Relaxed structures from a DFT study of Na on Be's site in BeO (P63mc)

They can include metastable forms and reference structures, such as a clean host or a free molecule. Learned potentials proposed many of the starting structures, and made any amorphous part.

A periodic cell (Be51NaO52, charge +3), relaxed in HSE06 with forces of up to 0.11 eV/Å left:
104
Lattice="6.7271 6.991 0 -2.6908 9.3213 0 4.0363 2.3303 8.741" pbc="T T T"
Be 1.404 3.905 0.037
Be -0.023 6.196 0.025
Be 2.716 6.208 0.025
Be 5.329 6.151 0.01
Be -1.351 8.482 0.024
Be 1.344 8.556 0.016
Be 3.984 8.554 0.016
Be 0.093 10.838 0.012
Be 2.726 10.887 0.004
Be 5.356 10.95 0.014
Be 1.35 13.163 0.011
Be 3.996 13.222 0.01
O 4.037 3.872 1.648
O -0.002 6.215 1.64
O 2.696 6.212 1.646
O -1.349 8.547 1.647
O 1.344 8.544 1.64
O 4.043 8.543 1.645
O 0.005 10.867 1.647
O 2.707 10.877 1.648
O 5.392 10.879 1.646
O 4.027 13.213 1.646
O 1.35 3.88 1.654
O 5.371 6.218 1.65
O 6.735 8.546 2.005
Be 2.71 3.103 2.192
Be 4.029 5.417 2.194
Be 1.348 5.453 2.188
Be 5.335 7.736 2.245
Be 0.008 7.764 2.193
Be 2.68 7.766 2.189
Be -1.283 10.066 2.225
Be 1.37 10.093 2.185
Be 4.039 10.101 2.188
Be 6.733 10.16 2.236
Be 2.694 12.426 2.194
Be 5.375 12.445 2.192
Be 4.035 14.753 2.188
O 2.701 3.11 3.845
O 1.351 5.441 3.817
O 4.038 5.427 3.844
O -0.002 7.765 3.826
O 2.685 7.774 3.821
O 1.346 10.098 3.818
O 4.042 10.097 3.825
O 2.688 12.43 3.846
O 5.383 12.429 3.824
O 4.037 14.76 3.821
O 5.36 7.758 3.882
O 8.083 7.76 3.877
O 6.729 10.116 3.883
Be 2.687 6.225 4.347
Be 2.69 10.868 4.343
Be 4.046 13.208 4.348
Be 1.374 3.912 4.354
Be 4.047 3.881 4.371
Be 5.388 6.191 4.358
Be 1.339 8.544 4.357
Be 6.721 8.544 4.38
Be 4.012 8.551 4.37
Be 0.034 10.882 4.351
Be 5.362 10.894 4.372
Be 6.73 13.205 4.36
Be 5.384 15.502 4.369
O 2.675 6.236 5.988
O 5.4 6.225 5.996
O 4.025 8.545 6.014
O 6.726 8.547 6.019
O 9.406 8.526 5.997
O 1.335 8.553 6.008
O 2.686 10.853 5.984
O 5.369 10.88 6.019
O 8.05 10.887 5.997
O 4.061 13.213 5.986
O 6.736 13.212 6.008
O 5.379 15.526 6.019
O 4.037 3.888 6.112
Be 2.63 3.077 6.506
Be 4.029 5.531 6.502
Be 8.056 7.744 6.54
Be 2.669 7.795 6.533
Be 5.372 7.785 6.514
Be 1.344 10.091 6.537
Be 4.033 10.097 6.525
Be 6.702 10.1 6.528
Be 2.773 12.396 6.503
Be 5.406 12.437 6.538
Be 8.067 12.448 6.531
Be 4.044 14.749 6.534
Be 6.73 14.756 6.548
O 4.055 5.815 8.107
O 9.111 9.929 8.104
O 3 12.241 8.099
O 6.712 5.415 8.199
O 8.024 7.714 8.197
O 2.662 7.835 8.196
O 5.362 7.814 8.183
O 4.044 10.089 8.188
O 6.676 10.072 8.188
O 5.456 12.421 8.201
O 8.107 12.424 8.199
O 6.726 14.756 8.208
O 8.049 17.111 8.201
Na 4.044 3.895 8.709

A periodic cell (Be51NaO52, charge +3), relaxed in HSE06:
104
Lattice="6.7271 6.991 0 -2.6908 9.3213 0 4.0363 2.3303 8.741" pbc="T T T"
Be 5.331 6.075 0.041
Be -0.017 6.21 0.013
Be 2.7 6.212 0.017
Be -1.342 8.412 0.049
Be 1.346 8.556 0.01
Be 3.915 8.602 0.045
Be 0.148 10.891 0.034
Be 2.717 10.896 0.006
Be 5.296 10.993 0.031
Be 1.354 13.168 0.01
Be 4.004 13.213 0.006
Be 1.457 3.952 0.054
O 0.001 6.216 1.639
O 2.693 6.213 1.645
O -1.352 8.544 1.648
O 1.345 8.545 1.639
O 4.038 8.548 1.647
O -0.001 10.869 1.648
O 2.702 10.877 1.647
O 5.392 10.879 1.643
O 4.029 13.213 1.648
O 1.353 3.877 1.657
O 4.03 3.876 1.654
O 5.371 6.216 1.652
O 6.727 8.544 2.003
Be 2.704 3.103 2.212
Be 4.017 5.417 2.202
Be 1.348 5.46 2.195
Be 0.015 7.755 2.196
Be 2.67 7.765 2.196
Be 1.371 10.089 2.192
Be 4.036 10.109 2.201
Be 2.693 12.428 2.192
Be 5.377 12.454 2.194
Be 4.032 14.749 2.204
Be 5.273 7.71 2.263
Be -1.24 10.032 2.262
Be 6.727 10.22 2.265
O 1.343 5.442 3.82
O 0 7.768 3.826
O 2.689 7.772 3.823
O 1.347 10.093 3.82
O 4.041 10.099 3.827
O 2.685 12.433 3.85
O 5.385 12.432 3.822
O 4.038 14.761 3.826
O 2.701 3.108 3.858
O 4.035 5.427 3.852
O 5.37 7.762 3.861
O 8.081 7.758 3.861
O 6.727 10.112 3.863
Be 4.043 3.883 4.341
Be 2.676 6.229 4.348
Be 2.689 10.862 4.341
Be 4.052 13.21 4.346
Be 1.354 3.909 4.362
Be 5.395 6.197 4.363
Be 1.339 8.543 4.363
Be 6.728 8.546 4.397
Be 4.013 8.557 4.374
Be 0.021 10.865 4.363
Be 5.361 10.894 4.374
Be 6.729 13.21 4.364
Be 5.385 15.505 4.382
O 2.679 6.233 5.99
O 5.401 6.223 5.995
O 4.033 8.546 6.014
O 6.727 8.547 6.023
O 9.413 8.527 5.997
O 1.337 8.554 6.013
O 2.689 10.854 5.985
O 5.378 10.879 6.013
O 8.056 10.888 5.994
O 4.057 13.21 5.991
O 6.738 13.208 6.014
O 5.379 15.527 6.022
O 4.037 3.884 6.168
Be 2.626 3.073 6.426
Be 4.035 5.517 6.425
Be 2.761 12.387 6.42
Be 8.062 7.745 6.529
Be 2.674 7.793 6.52
Be 5.38 7.78 6.516
Be 1.342 10.092 6.523
Be 4.042 10.093 6.512
Be 6.711 10.102 6.52
Be 5.409 12.432 6.522
Be 8.074 12.442 6.522
Be 4.045 14.751 6.526
Be 6.73 14.757 6.537
O 4.056 5.844 8.104
O 9.065 9.904 8.106
O 3.033 12.212 8.101
O 6.711 5.409 8.207
O 8.036 7.724 8.201
O 2.664 7.826 8.193
O 5.361 7.781 8.19
O 4.052 10.108 8.185
O 6.713 10.078 8.192
O 5.445 12.424 8.196
O 8.111 12.426 8.201
O 6.727 14.759 8.202
O 8.055 17.115 8.207
Na 4.038 3.887 8.667

A periodic cell (Be51NaO52, net moment 1 μB), relaxed in HSE06:
104
Lattice="6.7271 6.991 0 -2.6908 9.3213 0 4.0363 2.3303 8.741" pbc="T T T"
Be -0.006 6.222 0.004
Be 2.714 6.221 0
Be 2.717 10.869 0.003
Be 5.296 10.978 0.034
Be 1.347 13.171 0.003
Be 4.006 13.246 0.003
Be 1.463 3.943 0.051
O -0.001 6.208 1.645
O 2.689 6.207 1.646
O -1.343 8.545 1.647
O 1.339 8.542 1.645
O 4.03 8.542 1.646
O 5.386 10.878 1.645
O 1.354 3.876 1.656
O 4.034 3.869 1.656
O 5.372 6.211 1.654
O 0.006 10.866 1.653
O 2.704 10.875 1.652
O 4.035 13.207 1.651
O 6.727 8.553 1.921
Be 2.699 3.085 2.202
Be 1.342 5.439 2.189
Be 4.04 5.428 2.185
Be -0.006 7.772 2.183
Be 2.687 7.77 2.176
Be 5.386 7.771 2.226
Be -1.353 10.097 2.231
Be 1.348 10.093 2.182
Be 4.039 10.086 2.187
Be 2.692 12.427 2.193
Be 5.383 12.435 2.193
Be 4.038 14.771 2.173
Be 6.726 10.086 2.256
O 1.344 5.441 3.824
O 4.032 5.426 3.847
O 0.001 7.76 3.833
O 2.684 7.772 3.824
O 1.352 10.093 3.824
O 4.043 10.097 3.831
O 2.688 12.429 3.846
O 5.382 12.431 3.83
O 4.042 14.76 3.823
O 2.693 3.104 3.853
O 8.097 7.748 3.879
O 5.353 7.756 3.875
O 6.724 10.132 3.883
Be 2.679 6.224 4.338
Be 5.393 6.213 4.347
Be 6.731 8.544 4.348
Be 1.342 3.894 4.379
Be 4.034 3.873 4.392
Be 1.339 8.547 4.359
Be 4.028 8.545 4.369
Be 0.008 10.86 4.376
Be 2.692 10.864 4.36
Be 5.376 10.884 4.386
Be 4.043 13.211 4.358
Be 6.727 13.206 4.365
Be 5.388 15.528 4.376
O 2.676 6.237 5.982
O 5.405 6.22 5.988
O 1.339 8.546 6.012
O 4.03 8.541 6.017
O 6.728 8.546 6.019
O 9.418 8.526 6.003
O 2.69 10.852 5.991
O 5.367 10.88 6.027
O 8.054 10.896 6.004
O 4.062 13.213 5.99
O 6.736 13.208 6.015
O 5.382 15.521 6.025
O 4.036 3.906 6.098
Be 4.038 5.502 6.415
Be 2.676 7.791 6.532
Be 5.389 7.778 6.516
Be 8.069 7.755 6.548
Be 1.34 10.105 6.545
Be 6.715 10.099 6.547
Be 8.073 12.43 6.541
Be 4.046 14.744 6.542
Be 4.031 10.093 6.557
Be 9.351 10.062 6.556
Be 2.76 12.389 6.552
Be 5.396 12.43 6.556
Be 6.729 14.757 6.55
O 4.057 5.871 8.085
O 9.149 9.943 8.11
O 2.961 12.278 8.104
O 6.719 5.407 8.206
O 8.031 7.698 8.204
O 2.66 7.816 8.197
O 5.374 7.769 8.188
O 4.049 10.047 8.204
O 6.663 10.08 8.199
O 5.46 12.422 8.205
O 8.114 12.422 8.202
O 6.735 14.751 8.206
O 8.06 17.106 8.196
Na 4.034 3.96 8.661
Be 9.363 8.521 8.729
Be 8.023 10.829 8.729
Be 2.727 10.86 8.725
Be 5.367 10.866 8.735
Be 4.095 13.146 8.732

A periodic cell (Be51NaO52, charge +2, net moment 3 μB), relaxed in HSE06 with forces of up to 0.18 eV/Å left:
104
Lattice="6.7271 6.991 0 -2.6908 9.3213 0 4.0363 2.3303 8.741" pbc="T T T"
Be 5.324 6.082 0.033
Be 2.679 6.216 0.005
Be -1.32 8.41 0.034
Be 1.346 8.554 0.002
Be 3.916 8.615 0.032
Be 0.138 10.913 0.023
Be 1.335 13.178 0.002
Be 4.021 13.211 0.001
O 4.032 3.885 1.649
O 0 6.226 1.637
O 2.698 6.225 1.648
O 5.377 6.231 1.647
O -1.349 8.56 1.642
O 1.347 8.552 1.637
O 4.043 8.558 1.645
O -0.002 10.876 1.644
O 2.7 10.886 1.645
O 5.385 10.892 1.647
O 4.028 13.225 1.648
O 1.347 3.893 1.654
O 6.727 8.56 2.026
Be 2.691 3.123 2.194
Be 4.016 5.425 2.2
Be 1.35 5.458 2.18
Be 0.018 7.759 2.191
Be 2.676 7.769 2.193
Be 1.372 10.098 2.185
Be 4.044 10.123 2.192
Be 6.726 10.231 2.243
Be 2.689 12.438 2.188
Be 5.378 12.452 2.179
Be 4.032 14.759 2.2
Be 5.274 7.722 2.273
Be -1.242 10.049 2.265
O 2.694 3.11 3.846
O 1.348 5.448 3.818
O 4.038 5.43 3.846
O -0.001 7.772 3.825
O 2.69 7.776 3.826
O 1.347 10.097 3.816
O 4.04 10.1 3.826
O 2.688 12.433 3.843
O 5.386 12.435 3.82
O 4.038 14.766 3.825
O 5.367 7.763 3.868
O 8.08 7.762 3.862
O 6.724 10.114 3.858
Be 2.691 10.864 4.339
Be 4.051 13.213 4.342
Be 1.349 3.913 4.354
Be 4.04 3.886 4.364
Be 2.687 6.225 4.365
Be 5.385 6.196 4.387
Be 1.343 8.545 4.365
Be 4.014 8.557 4.384
Be 6.722 8.551 4.402
Be 0.02 10.871 4.36
Be 5.363 10.895 4.37
Be 6.733 13.211 4.36
Be 5.384 15.511 4.384
O 2.684 6.227 5.999
O 5.396 6.215 6.009
O 4.036 8.541 6.017
O 6.727 8.549 6.021
O 9.41 8.524 5.991
O 1.343 8.552 6.013
O 2.694 10.85 5.982
O 5.375 10.883 6.011
O 8.055 10.892 5.986
O 4.061 13.211 5.983
O 6.738 13.214 6.009
O 5.379 15.525 6.019
O 4.035 3.859 6.117
Be 2.631 3.078 6.412
Be 2.753 12.393 6.407
Be 8.058 7.745 6.528
Be 2.684 7.777 6.549
Be 1.343 10.093 6.522
Be 4.045 10.084 6.518
Be 6.712 10.105 6.52
Be 5.41 12.438 6.523
Be 8.08 12.447 6.535
Be 4.035 14.756 6.542
Be 6.732 14.762 6.545
Be 4.035 5.502 6.568
Be 5.381 7.768 6.552
O 9.045 9.905 8.09
O 3.059 12.216 8.081
O 6.717 5.419 8.206
O 4.037 5.662 8.154
O 8.04 7.734 8.194
O 2.664 7.827 8.205
O 5.399 7.81 8.204
O 4.057 10.097 8.186
O 6.713 10.097 8.188
O 5.436 12.428 8.194
O 8.09 12.437 8.203
O 6.726 14.77 8.204
O 8.057 17.134 8.203
Na 4.037 3.747 8.721
Be 5.378 6.263 8.73
Be 4.039 8.52 8.737
Be 6.765 13.235 8.74
Be 9.428 13.268 8.726

A periodic cell (Be51NaO52, net moment 1 μB), relaxed in DD-RSH-CAM with forces of up to 0.11 eV/Å left:
104
Lattice="6.7271 6.991 0 -2.6908 9.3213 0 4.0363 2.3303 8.741" pbc="T T T"
Be 1.478 3.97 0.049
Be 0.004 6.217 0.003
Be 2.704 10.871 0.002
Be 5.263 10.987 0.045
Be 1.349 13.177 0.002
O 0 6.21 1.648
O 2.689 6.211 1.645
O -1.346 8.547 1.647
O 1.34 8.541 1.647
O 4.032 8.543 1.645
O 5.379 10.879 1.647
O 4.034 13.209 1.647
O 1.355 3.88 1.65
O 4.036 3.874 1.655
O 5.373 6.214 1.651
O 0.005 10.867 1.655
O 2.701 10.874 1.651
O 6.726 8.554 1.928
Be 2.7 3.087 2.195
Be 1.344 5.444 2.187
Be 4.04 5.435 2.18
Be -0.007 7.774 2.18
Be 2.69 7.772 2.175
Be 5.386 7.773 2.228
Be -1.355 10.099 2.233
Be 1.345 10.092 2.18
Be 4.033 10.084 2.188
Be 2.692 12.426 2.186
Be 5.382 12.439 2.191
Be 4.036 14.772 2.17
Be 6.727 10.086 2.257
O 2.692 3.103 3.847
O 1.344 5.443 3.823
O 4.033 5.426 3.845
O 0.001 7.763 3.831
O 2.684 7.773 3.823
O 1.35 10.092 3.824
O 4.042 10.093 3.832
O 2.689 12.428 3.84
O 5.381 12.432 3.828
O 4.04 14.762 3.821
O 8.095 7.747 3.88
O 5.355 7.757 3.876
O 6.723 10.131 3.881
Be 2.678 6.226 4.332
Be 5.394 6.216 4.345
Be 1.341 3.894 4.377
Be 4.035 3.869 4.376
Be 1.34 8.546 4.36
Be 4.03 8.541 4.373
Be 6.73 8.544 4.353
Be 0.005 10.859 4.376
Be 2.691 10.863 4.359
Be 5.375 10.884 4.383
Be 4.041 13.212 4.357
Be 6.726 13.208 4.364
Be 5.387 15.528 4.377
O 2.68 6.231 5.977
O 5.399 6.218 5.987
O 1.34 8.545 6.014
O 4.032 8.538 6.022
O 6.726 8.547 6.021
O 9.415 8.522 6.002
O 2.691 10.85 5.989
O 5.367 10.878 6.024
O 8.052 10.893 6.001
O 4.063 13.212 5.989
O 6.738 13.205 6.014
O 5.381 15.52 6.026
O 4.035 3.899 6.086
Be 4.038 5.485 6.369
Be 2.676 7.787 6.532
Be 5.393 7.778 6.529
Be 1.341 10.105 6.547
Be 8.073 12.427 6.54
Be 4.045 14.743 6.54
Be 6.728 14.755 6.55
Be 8.066 7.753 6.552
Be 4.032 10.091 6.557
Be 6.714 10.101 6.551
Be 9.345 10.055 6.56
Be 2.764 12.384 6.551
Be 5.396 12.428 6.553
O 4.042 5.842 8.087
O 9.145 9.945 8.108
O 2.965 12.274 8.101
O 6.716 5.413 8.206
O 8.034 7.7 8.207
O 2.663 7.806 8.2
O 5.393 7.777 8.199
O 4.055 10.04 8.204
O 6.666 10.093 8.202
O 5.454 12.425 8.202
O 8.104 12.431 8.203
O 6.734 14.755 8.206
O 8.062 17.105 8.198
Na 4.038 3.94 8.67
Be 9.361 8.527 8.72
Be 6.742 8.559 8.732
Be 8.02 10.827 8.724
Be 2.736 10.858 8.719
Be 5.367 10.867 8.733
Be 4.091 13.146 8.729
Be 8.047 15.578 8.739

A periodic cell (Be51NaO52, charge +1, net moment 2 μB), relaxed in DD-RSH-CAM:
104
Lattice="6.7271 6.991 0 -2.6908 9.3213 0 4.0363 2.3303 8.741" pbc="T T T"
Na 0.002 1.648 0.001
Be 1.482 3.974 0.029
Be 5.261 10.99 0.024
O 1.344 3.871 1.644
O 0 6.206 1.643
O 2.689 6.207 1.643
O -1.341 8.545 1.65
O 1.34 8.54 1.645
O 4.033 8.535 1.647
O 2.707 10.871 1.65
O 5.392 10.872 1.641
O 4.032 13.209 1.646
O 4.031 3.866 1.652
O 5.366 6.211 1.655
O 0.005 10.86 1.656
O 6.726 8.54 2.02
Be 2.709 3.086 2.201
Be 4.026 5.411 2.182
Be 1.349 5.459 2.186
Be 0.006 7.756 2.18
Be 2.671 7.766 2.176
Be 1.368 10.088 2.181
Be 4.028 10.086 2.192
Be 2.692 12.424 2.189
Be 5.373 12.457 2.19
Be 4.035 14.759 2.176
Be 5.251 7.689 2.255
Be -1.217 10.016 2.262
Be 6.728 10.238 2.281
O 2.693 3.104 3.846
O 1.344 5.437 3.818
O 4.036 5.428 3.842
O -0.001 7.762 3.828
O 2.687 7.772 3.82
O 1.347 10.094 3.823
O 4.042 10.095 3.829
O 2.688 12.426 3.84
O 5.381 12.424 3.825
O 4.041 14.759 3.821
O 5.37 7.762 3.856
O 8.085 7.755 3.863
O 6.728 10.113 3.863
Be 2.678 6.225 4.336
Be 1.359 3.898 4.386
Be 4.04 3.871 4.382
Be 5.397 6.199 4.354
Be 1.339 8.546 4.362
Be 6.732 8.542 4.407
Be 4.018 8.552 4.378
Be 0.019 10.871 4.386
Be 2.689 10.868 4.365
Be 5.362 10.886 4.39
Be 4.038 13.205 4.361
Be 6.726 13.204 4.365
Be 5.385 15.51 4.384
O 2.678 6.233 5.976
O 5.401 6.223 5.984
O 1.34 8.547 6.009
O 4.034 8.539 6.014
O 6.73 8.548 6.022
O 9.415 8.527 6.003
O 2.691 10.855 5.993
O 5.37 10.877 6.019
O 8.054 10.889 6.002
O 4.06 13.211 5.991
O 6.735 13.206 6.009
O 5.383 15.524 6.02
O 4.035 3.901 6.083
Be 4.035 5.484 6.369
Be 2.675 7.79 6.525
Be 5.388 7.78 6.53
Be 1.343 10.103 6.545
Be 5.396 12.43 6.549
Be 8.07 12.43 6.534
Be 4.047 14.743 6.536
Be 6.731 14.755 6.547
Be 8.074 7.751 6.556
Be 4.032 10.093 6.554
Be 6.713 10.107 6.554
Be 9.358 10.065 6.565
Be 2.753 12.393 6.557
O 4.042 5.849 8.076
O 9.173 9.961 8.127
O 2.937 12.292 8.12
O 6.716 5.412 8.204
O 8.039 7.706 8.205
O 2.667 7.806 8.194
O 5.391 7.778 8.194
O 4.052 10.05 8.201
O 6.674 10.093 8.2
O 5.45 12.425 8.201
O 8.103 12.429 8.201
O 6.733 14.753 8.204
O 8.062 17.104 8.199
Be 9.364 8.523 8.707
Be 4.038 8.554 8.735
Be 6.742 8.558 8.727
Be 8.019 10.831 8.709
Be 2.733 10.856 8.705
Be 5.369 10.867 8.727
Be 4.096 13.147 8.712
Be 6.741 13.202 8.736
Be 5.387 15.506 8.735
Be 8.046 15.575 8.732

A periodic cell (Be51NaO52, charge +3), relaxed in DD-RSH-CAM with forces of up to 0.19 eV/Å left:
104
Lattice="6.7271 6.991 0 -2.6908 9.3213 0 4.0363 2.3303 8.741" pbc="T T T"
Be 5.328 6.208 0.012
Be 4.058 8.569 0.005
Be 1.438 8.657 0.046
Be 2.767 10.912 0.016
Be 5.258 10.996 0.048
Be 1.363 13.176 0.029
Be 3.939 13.243 0.03
Be 2.989 6.397 0.136
Be 0.243 10.827 0.067
Be 1.583 3.763 0.208
Be -0.176 5.865 0.179
Be -1.539 8.41 0.181
O 0.008 6.212 1.633
O 1.335 8.553 1.643
O 4.027 8.553 1.639
O 5.398 10.893 1.636
O 1.391 3.865 1.718
O 4.034 3.868 1.67
O 2.698 6.222 1.651
O 5.364 6.21 1.665
O -1.379 8.523 1.7
O 0.015 10.857 1.652
O 2.711 10.883 1.66
O 4.023 13.211 1.668
O 6.742 8.551 1.825
Be 1.373 5.434 2.228
Be 4.049 5.419 2.212
Be 0 7.79 2.212
Be 2.689 7.801 2.205
Be 5.4 7.788 2.193
Be 1.355 10.097 2.207
Be 4.041 10.095 2.186
Be 2.692 12.425 2.2
Be 5.344 12.425 2.233
Be 4.001 14.749 2.229
Be 2.727 3.075 2.26
Be -1.37 10.113 2.257
Be 6.726 10.063 2.256
O 1.348 5.447 3.83
O 0 7.766 3.829
O 2.683 7.784 3.828
O 1.334 10.09 3.818
O 4.045 10.104 3.821
O 5.39 12.44 3.827
O 4.039 14.755 3.833
O 2.7 3.095 3.879
O 4.025 5.426 3.855
O 5.358 7.769 3.864
O 8.08 7.753 3.88
O 6.729 10.116 3.874
O 2.685 12.435 3.856
Be 4.024 3.873 4.348
Be 2.668 6.24 4.337
Be 5.4 6.212 4.303
Be 6.73 8.549 4.347
Be 4.021 8.56 4.326
Be 2.671 10.851 4.294
Be 4.061 13.216 4.338
Be 1.339 3.889 4.387
Be 1.329 8.55 4.363
Be -0.009 10.855 4.393
Be 5.396 10.89 4.353
Be 6.737 13.217 4.371
Be 5.385 15.53 4.382
O 5.408 6.204 5.936
O 2.649 10.859 5.923
O 2.693 6.248 5.989
O 6.688 8.529 6.046
O 9.387 8.525 6.025
O 1.324 8.56 6.013
O 4.014 8.589 6.043
O 5.377 10.897 5.996
O 8.048 10.883 6.02
O 4.063 13.195 5.99
O 6.752 13.219 6.014
O 5.37 15.516 6.039
O 4.065 3.904 6.131
Be 4.05 5.505 6.278
Be 5.344 7.745 6.313
Be 2.743 12.382 6.261
Be 4.012 10.173 6.369
Be 8.04 7.742 6.547
Be 2.645 7.811 6.517
Be 1.301 10.099 6.524
Be 6.697 10.092 6.532
Be 5.441 12.443 6.525
Be 8.084 12.43 6.527
Be 4.05 14.731 6.509
Be 6.723 14.763 6.55
Be 9.32 10.048 6.584
O 4.194 6.067 8.126
O 4.944 7.313 8.133
O 3.909 10.657 8.092
O 3.213 11.927 8.117
O 6.723 5.318 8.219
O 7.991 7.708 8.227
O 2.565 7.855 8.22
O 9.178 9.966 8.156
O 6.613 10.06 8.205
O 8.149 12.44 8.199
O 5.551 12.463 8.207
O 6.716 14.774 8.218
O 8.008 17.105 8.219
Na 4.245 3.941 8.487

A periodic cell (Be51NaO52, charge +2, net moment 3 μB), relaxed in DD-RSH-CAM:
104
Lattice="6.7271 6.991 0 -2.6908 9.3213 0 4.0363 2.3303 8.741" pbc="T T T"
Be 5.329 6.056 0.04
Be 2.675 6.219 0.003
Be -1.312 8.382 0.039
Be 3.886 8.619 0.034
Be 0.158 10.928 0.03
Be 4.026 13.199 0.001
O 4.028 3.884 1.65
O 0.001 6.224 1.642
O 5.373 6.226 1.646
O -1.347 8.556 1.642
O 1.346 8.55 1.641
O 4.041 8.553 1.645
O -0.001 10.875 1.645
O 2.702 10.884 1.646
O 4.026 13.225 1.65
O 1.343 3.895 1.657
O 2.696 6.225 1.651
O 5.389 10.894 1.651
O 6.726 8.554 2.005
Be 2.687 3.125 2.195
Be 4.008 5.421 2.201
Be 1.35 5.46 2.183
Be 0.023 7.752 2.195
Be 2.67 7.767 2.196
Be 1.378 10.095 2.186
Be 4.048 10.123 2.192
Be 2.688 12.436 2.186
Be 5.377 12.453 2.18
Be 4.031 14.757 2.204
Be 5.25 7.706 2.28
Be -1.219 10.032 2.273
Be 6.725 10.254 2.256
O 2.694 3.111 3.848
O 1.346 5.449 3.822
O 4.037 5.434 3.844
O 0 7.771 3.828
O 2.69 7.775 3.829
O 1.348 10.097 3.816
O 4.042 10.1 3.826
O 2.688 12.435 3.842
O 5.386 12.435 3.822
O 4.04 14.767 3.826
O 5.365 7.763 3.861
O 8.083 7.761 3.855
O 6.723 10.117 3.856
Be 2.694 10.862 4.335
Be 4.054 13.214 4.339
Be 1.342 3.913 4.357
Be 4.04 3.892 4.351
Be 2.685 6.225 4.369
Be 5.386 6.2 4.389
Be 1.343 8.544 4.366
Be 4.017 8.555 4.387
Be 6.723 8.552 4.402
Be 0.018 10.868 4.357
Be 5.365 10.894 4.375
Be 6.732 13.21 4.363
Be 5.385 15.515 4.385
O 2.682 6.23 6.002
O 5.398 6.22 6.009
O 4.036 8.544 6.02
O 9.413 8.528 5.988
O 1.34 8.554 6.015
O 6.732 8.553 6.019
O 2.693 10.854 5.98
O 5.375 10.883 6.016
O 8.059 10.889 5.988
O 4.057 13.211 5.98
O 6.735 13.213 6.013
O 5.379 15.528 6.019
O 4.038 3.862 6.104
Be 2.643 3.083 6.375
Be 2.745 12.399 6.366
Be 8.06 7.746 6.531
Be 1.343 10.093 6.52
Be 4.044 10.082 6.525
Be 6.71 10.107 6.53
Be 5.408 12.437 6.526
Be 8.08 12.447 6.535
Be 4.035 14.759 6.54
Be 6.729 14.762 6.546
Be 4.036 5.516 6.574
Be 2.682 7.78 6.55
Be 5.384 7.773 6.554
O 4.038 5.672 8.148
O 9.062 9.908 8.087
O 3.045 12.229 8.081
O 6.72 5.419 8.207
O 8.048 7.737 8.199
O 2.665 7.823 8.205
O 5.405 7.806 8.204
O 4.05 10.084 8.192
O 6.702 10.105 8.196
O 5.43 12.432 8.2
O 8.089 12.432 8.204
O 6.726 14.769 8.207
O 8.061 17.129 8.208
Na 4.04 3.756 8.709
Be 5.369 6.266 8.722
Be 4.047 8.524 8.733
Be 5.375 10.875 8.74
Be 6.765 13.23 8.738
Be 9.437 13.268 8.72
Be 5.368 15.515 8.739

A periodic cell (Be51NaO52, charge +3), relaxed in HSE06:
104
Lattice="6.7271 6.991 0 -2.6908 9.3213 0 4.0363 2.3303 8.741" pbc="T T T"
Be 5.324 6.207 0.013
Be 4.056 8.569 0.008
Be 1.437 8.654 0.048
Be 2.77 10.91 0.017
Be 5.262 11.001 0.048
Be 1.361 13.169 0.025
Be 3.936 13.243 0.029
Be 2.985 6.393 0.132
Be 0.241 10.823 0.064
Be 1.59 3.771 0.207
Be -0.17 5.892 0.163
Be -1.551 8.41 0.181
O 0.008 6.219 1.627
O 1.332 8.55 1.642
O 4.024 8.551 1.641
O 0.009 10.854 1.65
O 5.401 10.896 1.636
O 1.387 3.869 1.717
O 4.029 3.867 1.667
O 2.692 6.218 1.651
O 5.361 6.205 1.664
O -1.379 8.526 1.699
O 2.709 10.883 1.659
O 4.021 13.212 1.665
O 6.74 8.551 1.818
Be 1.369 5.438 2.229
Be 4.044 5.416 2.215
Be -0.001 7.789 2.215
Be 2.687 7.798 2.206
Be 5.396 7.785 2.191
Be 1.356 10.095 2.205
Be 4.042 10.094 2.185
Be 2.688 12.425 2.202
Be 5.345 12.43 2.229
Be 3.999 14.75 2.232
Be 2.725 3.073 2.262
Be -1.369 10.111 2.256
Be 6.726 10.067 2.251
O 1.349 5.446 3.833
O 0 7.766 3.831
O 2.683 7.783 3.829
O 1.332 10.092 3.816
O 4.044 10.106 3.82
O 5.39 12.437 3.827
O 4.037 14.752 3.835
O 2.702 3.099 3.881
O 4.023 5.423 3.856
O 5.357 7.768 3.862
O 8.079 7.756 3.881
O 6.73 10.115 3.871
O 2.684 12.436 3.855
Be 2.672 6.238 4.343
Be 5.397 6.21 4.306
Be 6.728 8.548 4.347
Be 4.021 8.56 4.328
Be 2.67 10.854 4.296
Be 4.058 13.213 4.342
Be 1.34 3.889 4.388
Be 4.027 3.875 4.365
Be 1.329 8.551 4.363
Be -0.008 10.858 4.393
Be 5.395 10.888 4.353
Be 6.736 13.215 4.37
Be 5.383 15.529 4.38
O 5.416 6.204 5.938
O 2.646 10.853 5.926
O 2.692 6.248 5.994
O 6.691 8.531 6.043
O 9.388 8.525 6.023
O 1.32 8.559 6.011
O 4.014 8.586 6.041
O 5.379 10.896 5.997
O 8.051 10.886 6.023
O 4.068 13.193 5.993
O 6.753 13.219 6.01
O 5.373 15.519 6.034
O 4.069 3.904 6.151
Be 4.055 5.514 6.314
Be 5.35 7.746 6.318
Be 2.751 12.374 6.298
Be 4.013 10.164 6.362
Be 8.041 7.744 6.548
Be 2.642 7.811 6.515
Be 1.3 10.097 6.524
Be 6.701 10.092 6.531
Be 5.443 12.442 6.526
Be 8.084 12.433 6.529
Be 4.053 14.731 6.508
Be 6.722 14.761 6.549
Be 9.327 10.05 6.583
O 4.195 6.073 8.107
O 4.963 7.335 8.119
O 3.911 10.637 8.09
O 3.209 11.931 8.101
O 6.722 5.313 8.212
O 7.986 7.701 8.225
O 2.569 7.863 8.212
O 9.183 9.969 8.159
O 6.611 10.058 8.203
O 8.154 12.439 8.198
O 5.55 12.458 8.204
O 6.715 14.768 8.215
O 8.001 17.103 8.213
Na 4.247 3.948 8.49
